According to HSE06, NaCuO2 (C2/m) has a theoretical energy band gap of 2.51 eV.
According to AMSET (r2SCAN's bands fitted to HSE06's, with spin-orbit coupling), defect chalcopyrite ZnGa2Te4 (temperature: 300, bands: hse06, carriers: electrons, doping: 19) has an electron mobility at 300 K (AMSET) of 142 cm2/V·s, a second-best-axis μn at 300 K computed with AMSET of 126 cm2/V·s, a ratio of POP to total scattering rate for electrons in the pristine crystal at T = 300 K of 98 %, a polar optical phonon scattering rate of electrons in the pure crystal at 300 K of 28.1 per ps, an AMSET carrier mobility at an n-type doping level of 10¹⁹ cm⁻³ and T = 300 K of 156 cm2/V·s and an electrical conductivity σ calculated with AMSET for 10¹⁹ cm⁻³ electron doping at 300 K of 251 S/cm.
At the r2SCAN+rVV10 level, Lu2Ir2Si (Immm) shows a formation energy per atom of -1.03 eV atom⁻¹.
At the rev-vdW-DF2 level, HfTe3 (P21/m) shows a formation energy per atom of -0.62 eV atom⁻¹.
According to r2SCAN+rVV10, anti-Ruddlesden-Popper Ba4Sb2O has a density of 5.35 g/cc, a ΔE vs. competing phases of -62 meV per atom and a cohesion energy of 4.29 eV atom⁻¹.
At the HSE06 level, Cu2FeGaTe4 (P-4m2) shows a theoretical energy band gap of 0.80 eV.
According to r²SCAN, columbite TiO2 has an electronic contribution to the dielectric constant of 6.69, a wavenumber of the lowest optical phonon at the Γ point of 147 cm-1 and a max. Gamma-point phonon frequency (incl. LO/TO splitting) of 850 cm-1. In experiments on TiO2 (rutile, P42/mnm), the electronic permittivity is 7.37 (weighted mean over directions).
At the r2SCAN+rVV10 level, SrCl2 (Pnma) shows an atomic volume of 29.4 Å^3/atom. When SrCl2 (Fm-3m) is measured, the volume is 28.23 Å³/atom (diffraction).
At the HSE06 level, cubic Ag2O shows a theoretical minimum direct band gap of 1.11 eV, a density of 7.00 g/cc and a ΔE vs. competing phases of -60 meV per atom. When it is measured, the band gap is 1.35 eV (approximate) and the density is 7200 kg/m³.
At the r²SCAN level, Ca2O (R-3m) shows a net magnetization of 0.00 μB per atom.
At the HSE06 level, BaTeO3 (P21/m) shows a theoretical minimum direct band gap of 3.89 eV. As measured, BaTeO3 (P21/m) has a smallest direct gap of 3.8 eV (powder, diffuse reflectance).
According to an optimally tuned hybrid with spin-orbit coupling, ZnGa2GeN4 (P-42m) has a theoretical energy band gap of 2.91 eV. When ZnGa2GeN4 (alloy, P63mc) is measured, the band gap is 3.02 eV.
At the r²SCAN level, NaVMoO6 (Pc) shows a net magnetization of 0.00 μB per atom.
At the r2SCAN+rVV10 with independent particles and HSE06's gap, where absorption reaches 1 per μm level, Mg3W4Se8Br6 (P312) shows a threshold energy hν for an absorption coefficient of 1 per micron of 2.03 eV.
According to an independent-particle absorption spectrum (r2SCAN, shifted to HSE06's gap), SnMoO3F2 (P1) has a birefringence Δn at 589 nm of 0.285, a refractive index at 589 nm of 2.17 and a theoretical absorption onset relative to the band gap of 0.17 eV.
According to an independent-particle absorption spectrum (r2SCAN+rVV10, shifted to HSE06's gap), Ba2OTe (P4/nmm) has a birefringence Δn at 589 nm of 0.090, a refractive index at 589 nm of 2.34 and a theoretical absorption onset relative to the band gap of 0.23 eV.